Computed values

SrTi2SnO6 in P4/mmm
functional: DFT-PBEsol
cell volume per atom: 11.9 Å³ per atom

ErNiGa4 in Cmcm
functional: DFT-PBE
unit-cell parameter a: 4.092 Å
lattice parameter b: 15.20 Å
lattice parameter c: 6.585 Å

PtIn2 in Fm-3m
functional: SCAN
cell volume per atom: 21.3 Å³ per atom
lab value: volume = 21.37 Å³/atom (diffraction)

Ba3CrMnO6 in R-3c
functional: DFT-r2SCAN
magnetic moment per atom: 0.64 μB/atom

ZrS2 in P42/nmc
functional: DFT-PBEsol
formation enthalpy: -1.42 eV per atom
lab value: ZrS2 (hexagonal, P-3m1): formation enthalpy = -577.4 kJ/mol (298 K)

ZnAl2O4, 2D sheet
functional: MACE-MPA-0 (machine-learned potential)
remark: without LO-TO splitting
ω_max(Γ): 808 1/cm

Zr2Ag in I4/mmm
functional: DFT-PBEsol
unit-cell parameter a: 3.215 Å
lattice parameter c: 11.90 Å
density: 7.838 g/cc
mean NN distance: 2.983 Å
lab value: a = 3.253 Å (C11b)

ordered LuTa0.5Nb0.5O4 in P2
functional: MACE-MPA-0+D3(BJ) (machine-learned potential)
arithmetic mean of the Voigt and Reuss shear moduli: 64.84 GPa
VRH Young's modulus: 170.4 GPa
Voigt-Reuss-Hill Poisson ratio ν_VRH: 0.314
vL (polycrystal): 5.209 km s⁻¹
polycrystalline transverse sound velocity: 2.710 km s⁻¹
ΘD (elastic): 396.8 K

ZnFeNiO4 in Imma, +1% biaxial strain in the (100) plane
functional: HSEsol
largest atomic spin magnetic moment: 1.867 Bohr magnetons

WO2 in P42/mnm, lattice fixed to that of HfO2
functional: DFT-PBE
electronic DOS in a window of about ±0.2 eV centered on the Fermi energy: 0.884 states/eV per atom

ordered Sn0.5Ge0.5Sb2Se2Te2, 2D sheet
functional: DFT-PBEsol
remark: doubtful
electron affinity χ: 4.67 eV

LaAlRu in Imma, +2.25% biaxial strain in (001), no Poisson relaxation
functional: DFT-PBE
mean NN distance: 2.771 Å
shortest bond length from La to its first coordination sphere: 2.805 Å
distance from lanthanum to the furthest atom in its first coordination sphere: 2.805 Å

4H-SiC in P63mc, under biaxial strain of -1.5% in the (10-10) plane
functional: DFT-PBEsol
theoretical band gap: 2.04 eV
lab value: unstrained SiC (4H, P63mc): band gap = 3.26 eV (indirect)

CuAu-ordered CuInS2, ε_[100] = -2%, uniaxial
functional: DFT-PBE
cell volume per atom: 21.8 Å³ per atom
lab value: unstrained CuInS2 (I-42d): volume = 21.04 Å³/atom (diffraction)

Nb3Mo3PtAl in Pmm2
functional: DFT-PBE
electronic DOS in a window of about ±0.2 eV centered on the Fermi energy: 1.150 states/eV per atom

bct C in I4/mmm
functional: DFT-PBEsol
theoretical minimum direct energy gap: 4.531 eV
lab value: C (diamond, Fd-3m): smallest direct gap = 7.4 eV (300 K)

ordered Sn0.75Si0.25O2 in R-3, +2.4% biaxial strain in (0001), no Poisson relaxation
functional: HSE06@PBE
theoretical minimum direct energy gap: 2.439 eV

Ni8CN in P4/mmm
functional: MACE-MPA-0 (machine-learned potential)
cell volume per atom: 10.1 Å³ per atom

CaCr2PAs in I4mm
functional: DFT-PBEsol
formation enthalpy: -0.54 eV per atom

TaRu2 in Fd-3m
functional: DFT-PBE
cell volume per atom: 15.6 Å³ per atom

Sn2CO2 in I-4m2
functional: DFT (LDA)
cell volume per atom: 13.8 Å³ per atom

Ga4Te2SeS, sheet
functional: PBE0@PBE
remark: doubtful
electron affinity χ: 3.17 eV

Al6N3P2As in P3m1, lattice fixed to that of Ga6N3P2As
functional: DFT (LDA)
theoretical band gap: 0.00 eV

HfZr2SiO8 in C222
functional: DFT-r2SCAN
cell volume per atom: 12.6 Å³ per atom